First-principles data

Crystal	Space group	Case	Functional	Remark	Volume [Å³ per atom]	experiment
Mn2Co4GeSb	P4/mmm	-	GGA-PBEsol	-	12	-
HfZr2Mg3	I4/mmm	-3% biaxial strain in the (110) plane	PET-OMAD-S (machine-learned potential)	-	21	-
FeCo4Ni2	R3m	-	SevenNet-0 (machine-learned potential)	-	10	-
Sr2OTe	P4/nmm	-	DFT-LDA	-	26	-
Ca2Fe2Pb2C	C2/m	-	r²SCAN	-	20	-
Ga4PAsSb2	Amm2	1.5 GPa	DFT-LDA	-	24	-
tantalum diarsenide (TaAs2)	C2/m	under biaxial strain of +1% in the (001) plane	r²SCAN	-	18	-
PdNiGe	P4/nmm	-	SevenNet-l3i5 (machine-learned potential)	-	14	-
In3GaAl2PN5	Cm	-	GGA-PBEsol	-	14	-
C4H6Se2	Fdd2	-	PBEsol+D3(BJ)	-	12	-
Y2C3	I-43d	+2.4% uniaxial strain along [001]	r²SCAN	-	14	-
C5H3I2N	Fmm2	-	rVV10	-	16	volume 16.30 Å³/atom (148 K, diffraction)
Ga5Al2As5Sb2	R3m	+3% uniaxial strain along [0001]	SG4	-	25	-
ZnHg4Se2Te3	I-4m2	under biaxial strain of +1% in the (001) plane	Stillinger-Weber (force field)	-	31	-
mercuric sulfide (HgS)	P3m1	-	Stillinger-Weber (force field)	-	25	HgS (F-43m): volume 25.05 Å³/atom (diffraction)
Ba2AgB2Se6	C2/m	-	MACE-MPA-0 (machine-learned potential)	-	28	-
K4NiO4	C2/m	nonmagnetic calculation	r²SCAN	-	17	-
Sr4Sb2S	I4/mmm	-	HSE	-	37	-
Ca5Au4Mg	P4/mmm	uniaxial strain ε = +1.2% along [001]	GGA-PBEsol	-	24	-
In3Ga3NSb5	Pmm2	-	GGA-PBEsol	-	24	-
Zr2MnHg	P4/mmm	7.5 GPa	r²SCAN	-	18	-
Co2Ni3Al4	Pmmm	-	GGA-PBEsol	-	14	-
Co4ZnGa3	P4/mmm	-	GGA-PBEsol	-	11	-
hcp tantalum metal	-	-	mBEEF	-	18	Ta (P-421m): volume 18.41 Å³/atom (diffraction)
Ba2SrI6	P-62m	-	vdW-DF-cx	-	39	-
NiPd2Fe	P4/mmm	under biaxial strain of -1% in the (001) plane	EAM (force field)	-	13	-
InAu2SnBi	C2/m	-	MACE-MPA-0 (machine-learned potential)	-	26	-
NbPt2	Fd-3m	-	HSE	-	16	NbPt2 (Immm): volume 15.60 Å³/atom (diffraction)
LiHfPtGa	F-43m	-	rSCAN	-	15	-
Ti3Rh6Fe2Ir	C2/m	-	r²SCAN	doubtful	14	-
zircon-type ytterbium arsenate	-	uniaxial strain ε = +3% along [001]	GGA-PBEsol	-	13	unstrained YbAsO4 (I41/amd): volume 12.64 Å³/atom (293 K, diffraction)
Zn3SiSe2F6	P-3m1	-	rev-vdW-DF2	-	17	-